Simulation summary

HSE06 gives RuGa₂ (No. 70) (remark: doubtful: it includes the strain energy of another functional's geometry) a ΔH_f of -0.56 eV atom⁻¹. When it is measured, the formation enthalpy is -123 kJ/mol (powder, high-temperature direct synthesis calorimetry).
r²SCAN+D4 predicts that LiGaSe2 (I-42d) has a ΔH_f of -1.05 eV atom⁻¹.
HSE06 predicts that In₅P₂Sb₃ (No. 160) has a ΔH_f of -0.21 eV atom⁻¹.
PET-MAD-S 1.6+D3(BJ) (machine-learned potential) predicts that Cs₂CaH₄ (No. 139) has a ΔH_f of -0.46 eV atom⁻¹.